PBEsol predicts that MnFeCo3Ni3 (space group P4mm) (+2% uniaxial strain along [110]) has a mean density of states in a window of roughly ±0.2 eV centred on E_F of 1.177 states/eV per atom, an electron spin polarization in an energy window around E_F of -4.00 %, a maximum site-projected spin moment of 2.649 μ_B, a ΔE vs. the undeformed cell of 3.350 meV atom⁻¹ and a uniaxial stress (+ tensile, − compressive) of 5.154 GPa.
PBEsol predicts that Fe2IrAl (space group P4/mmm) (on the lattice of Fe2CoAl) has a mean density of states in a window of roughly ±0.2 eV centred on E_F of 0.927 states/eV per atom and an average Fermi velocity of 2.711 10⁵ m/s.
Experiment gives MgTiO3 (R-3) a bulk modulus of 161 GPa (single crystal, high-pressure single-crystal X-ray diffraction). SevenNet-0+D3(BJ) (machine-learned potential) gives LiNbO3-type MgTiO3 (space group R3c) an incompressibility of 163 GPa.
MACE-MPA-0 (machine-learned potential) gives B3AlN2P2 (space group #156) a Hill shear modulus of 84.36 GPa, an E_Hill of 218.1 GPa, an elastic constant C11 of 283.4 GPa, an elastic constant C12 of 151.4 GPa, an elastic constant C13 of 84.47 GPa and an elastic constant C33 of 372.2 GPa.
GW (G₀W₀@PBE) predicts that ordered K0.5Na0.5Cl (space group #164) (+1.5% equibiaxial strain in (0001), other strain components zero) has a computed VBM–CBM gap of 7.75 eV.
SevenNet-l3i5 (machine-learned potential) gives ZnGaAlO4 (space group Imma) (+2.4% biaxial strain in the (001) plane) a ΔE vs. the undeformed cell of 7.800 meV atom⁻¹ and an average in-plane stress (tensile positive) of 4.981 GPa.
Measurements on GaSb (F-43m) find a shear modulus of 34.2 GPa (isotropic average of measured elastic constants), a Young's modulus of 85 GPa (polycrystal, 298 K), a C11 of 90.89 GPa (zinc blende), a C12 of 41.43 GPa (zinc blende), a C44 of 43.24 GPa (single crystal, 293 K, ultrasonic) and a Poisson's ratio of 0.3 (sphalerite). PBEsol predicts that zinc-blende GaSb (space group F-43m) has a Hill shear modulus of 30.92 GPa, an E_Hill of 77.65 GPa, an elastic constant C11 of 82.09 GPa, an elastic constant C12 of 38.33 GPa, an elastic constant C44 of 38.99 GPa and a Poisson's ratio (Voigt–Reuss–Hill average) of 0.256.
r2SCAN gives NbW2CN2 (space group P3m1) a volume per atom of 12.6 Å3/atom.
In the lab, Ba0.5Sr0.5TiO3 (alloy, Pm-3m) shows a smallest direct gap of 3.96 eV (film, optical transmittance). HSE06 gives ordered Ba0.5Sr0.5TiO3 (space group #38) a computed min. direct gap of 3.792 eV.
As measured, AlTaO4 (Pbcn) has a = 4.473, b = 11.308, c = 4.775 Å (diffraction, on the paper's own axes). As measured, unstrained AlTaO4 (alumotantite, Pbcn) has a density of 7.47 g/cm³. PBEsol gives alumotantite (aluminum orthotantalate) (under uniaxial strain of +2% in the [010] direction) a unit-cell edge length a of 4.445 Å, a b of 11.52 Å, a c lattice constant of 4.744 Å, a density of 7.433 g cm⁻³, a mean nearest-neighbor separation of 1.893 Å and a d_min(Ta–first shell) of 1.924 Å.
PBE+D3(BJ) predicts that NaS (disodium disulfide) (space group #216) (remark: doubtful: it includes the strain energy of another functional's geometry) has a total energy with respect to the P63/mmc structure of 829.0 meV atom⁻¹.
AM05 predicts that Al3P2Sb (space group #156) (fixed Ga3P2Sb cell) has a computed min. direct gap of 0.789 eV.
PBEsol gives ScYSi2O7 (space group #5) a computed VBM–CBM gap of 4.76 eV.
AM05 gives MgSiN2 (magnesium silicon nitride) (space group #166) a total energy with respect to the Pna21 structure of 164.3 meV atom⁻¹.
LDA (VWN)+U gives MnGeS2 (space group #12) a magnetization M of 0.00 μB per atom.
PBE+D3(BJ) predicts that NbPt2S2Te4 (space group #156) has a volume per atom of 22.5 Å3/atom.
In the lab, NiS (hexagonal NiAs-type, low-temperature phase, P63/mmc) shows a band gap of 0.15 eV (single crystal, optical reflectivity). HSE06 predicts that NiS (nickel sulphide) (space group #216) has a computed VBM–CBM gap of 0.00 eV.
PBE gives orthorhombic tridymite (silicon(IV) oxide) (space group #20) a lowest zone-center optical phonon frequency (negative if imaginary) of 55.30 cm⁻¹.
Stillinger-Weber (force field) predicts that ordered HgSe0.25Te0.5S0.25 (space group #39) ((001) in-plane biaxial strain of -0.75%) has a volume per atom of 29.7 Å3/atom.
optB88-vdW gives HfMoN2 (space group #164) (under uniaxial strain of +0.75% in the [1-100] direction) a mean density of states in a window of roughly ±0.2 eV centred on E_F of 0.329 states/eV per atom.
LDA predicts that Cu2CoSnTe4 (space group #5) (remark: doubtful: it includes the strain energy of another functional's geometry) has a formation enthalpy of 0.03 eV per atom.
PBEsol predicts that MnFePd6 (space group #123) (fixed MnFeNi6 cell) has a mean nearest-neighbor separation of 2.468 Å and an average of the 12 shortest interatomic distances from the Pd site of 2.475 Å.
PBEsol predicts that Pb2MgS2Se (space group P3m1) has a density of 6.745 g cm⁻³, a mean nearest-neighbor separation of 2.814 Å, a unit-cell edge length a of 4.049 Å, a c lattice constant of 10.09 Å and an average of the 6 shortest interatomic distances from the Mg site of 2.730 Å.
Experimentally, TaP (I41md) has a highest zone-centre phonon of 411 cm⁻¹ (single crystal, Raman at room temperature). RPBE predicts that TaP (space group Fm-3m) (remark: without LO-TO splitting) has a highest-frequency Γ mode without LO–TO splitting of 250 cm⁻¹.
PBE predicts that Cu3VSe2S2 (space group Cmm2) (+1.2% biaxial strain in the (010) plane) has a m_h* (harmonic average over directions) of 0.667 m₀, a ΔE vs. the undeformed cell of 1.240 meV atom⁻¹ and an average in-plane stress (tensile positive) of 0.881 GPa.
PET-OMat-S (machine-learned potential) gives ordered NbS0.5Se1.5 (space group #156) (remark: doubtful: it includes the strain energy of another functional's geometry) a formation enthalpy of -0.86 eV per atom.
PBEsol predicts that a nanosheet of SnNb2S6 has a unit-cell edge length a of 3.193 Å, a b of 19.94 Å, a mean nearest-neighbor separation of 2.492 Å and a thickness excluding van der Waals radii of 3.820 Å.
PBE+D3(BJ) gives ordered Mg0.5Zn0.5SnO2 (space group #129) (under 2 GPa pressure) a m_h* (harmonic average over directions) of 0.666 m₀.
LDA gives AlB3P4 (space group #215) a computed min. direct gap of 0.974 eV.
GFN1-xTB (tight binding) predicts that ordered Al0.5Ga0.5P (space group #160) has a volume per atom of 21.9 Å3/atom.
GFN1-xTB (tight binding) predicts that ordered Ge0.875Si0.125 (space group #12) ((001) in-plane biaxial strain of -0.5%) (remark: doubtful: the gap is so narrow that the bands may be crossed or inverted) has a computed min. direct gap of 0.135 eV.
PBE+D3(BJ) predicts that MoTiS3Te (space group #156) has a volume per atom of 19.2 Å3/atom.